Simulation summary

With HSE12, we obtain for Ba₂HfSe₄ (I4/mmm) a theoretical bandgap energy of 1.40 eV. Calculations on CaZnAsCl (R3̄m) with PET-OMAD-S+D3(BJ) (machine-learned potential) (remark: without LO-TO splitting) yield an ω_max(Γ) of 281 cm⁻¹. Calculations on KNaSn2Bi2 (P4mm) with GGA-PBEsol yield a heat of formation of -0.16 eV/atom. With EAM (force field), we obtain for ZrTiPt (P4/nmm) (remark: without LO-TO splitting) an ω_max(Γ) of 238 cm⁻¹. Calculations on LaBN₂ (R3̄m) (-0.75% equibiaxial strain in (101̄0)) with vdW-DF-C09 yield a volume of 16.5 A^3/atom. Measurements on unstrained LaBN2 (P-1) find a volume of 12.64 Å³/atom (diffraction). With HSE, we obtain for Gd3Ag2Al (P4/mmm) a magnetization M of 3.71 μ_B/atom. With PET-OMat-S (machine-learned potential), we obtain for Cd₃In₃Bi₃SeS₂ (Cm) a lowest zone-center optical phonon frequency (negative if imaginary) of 26.37 cm⁻¹. Calculations on MnPtBr₆ (R3̄) with HSE (remark: doubtful: two programs disagree under PBEsol) yield a maximum spin magnetic moment on a single atom of 4.654 μ_B. Calculations on ZnGa₂STe₃ (P1) with PET-OMat-S (machine-learned potential) yield a modulus of rigidity (Hill average) of 21.00 GPa, a Young's modulus (Voigt–Reuss–Hill average) of 51.56 GPa, a largest normal-mode wavenumber at the simulation cell's Brillouin-zone center of 290.5 cm⁻¹, a ν (Hill average) of 0.228, an isotropic aggregate V_P of 3.437 km s⁻¹ and a transverse wave speed c_T in a polycrystalline solid of 2.041 km s⁻¹. Calculations on LaSi2Sb (P4/mmm) with r²SCAN yield a lattice constant a of 4.632 Å, a c-axis length of 4.257 Å, a ρ_calc of 5.760 g/cm^3, a mean nearest-neighbour (NN) spacing of 3.146 Å and an average distance between Si and its 12 nearest neighbours of 3.189 Å. Calculations on WTi₄ (C2/m) with vdW-DF2 yield a heat of formation of 0.00 eV/atom. Calculations on In₄SeS₃ (Cm) with HSE06+D3(BJ) (remark: without LO-TO splitting) yield an ω_max(Γ) of 322 cm⁻¹. With LDA, we obtain for Au2Bi2O2SSe (P4mm) (remark: without LO-TO splitting) an ω_max(Γ) of 432 cm⁻¹. With r²SCAN, we obtain for SrPtO3 (Imma) (+2% biaxial strain in the (100) plane, other dimensions held) an E_strain of 12.63 meV/atom and a mean biaxial stress (tension positive) of 7.695 GPa. With WC, we obtain for scandium monogermanide (Cmcm) (sheared by +4.5% between the [001] and [100] axes) a DOS near E_F (about ±0.2 eV) of 0.521 states/eV per atom and a ⟨v_F⟩ of 4.318 10⁵ m/s. Calculations on CsYS2O8 (P-3m1) (on the lattice of CsScS2O8) with GGA-PBEsol yield a total (electronic + ionic) dielectric constant of 6.2. With r2SCAN50, we obtain for Ga₄AsSb₃ (Pmm2) (remark: doubtful) a theoretical minimum direct energy gap of 2.913 eV. Experimentally, GaAs0.25Sb0.75 (alloy, F-43m) has a band gap of 0.68 eV (polycrystal, 300 K, optical). With GGA-PBEsol, we obtain for Ta3Ru (P4/mmm) a volume of 16.5 A^3/atom. Calculations on SiGe₂ (P3̄m1) with r²SCAN yield a ρ_calc of 4.397 g/cm^3, a mean nearest-neighbour (NN) spacing of 2.399 Å, a lattice constant a of 3.953 Å, a c-axis length of 9.676 Å and an average distance from the Si site to its 4 nearest neighbors of 2.398 Å. Calculations on CaSiO2S (P4mm) with LDA (remark: doubtful) yield a harmonic mean of the directional hole effective masses of 1.175 m_0. Calculations on NiCu3 (P4/mmm) with HSE yield a DOS near E_F (about ±0.2 eV) of 0.318 states/eV per atom and a ⟨v_F⟩ of 8.689 10⁵ m/s. Calculations on KLiZnO₂ (P3m1) with PBEsol on HSE06 bands+SOC yield an electron mobility averaged over all directions at room temperature of 102.5 cm2/V·s, a μ_e in the basal plane at room temperature of 111.0 cm2/V·s and a μ_n (∥ c, T = 300 K) of 85.28 cm2/V·s. With HSE, we obtain for CdMgZnTe3 (Cm) a theoretical bandgap energy of 2.31 eV. With WC, we obtain for CsLaTl₂I₆ (R3) (remark: without LO-TO splitting) an ω_max(Γ) of 134 cm⁻¹.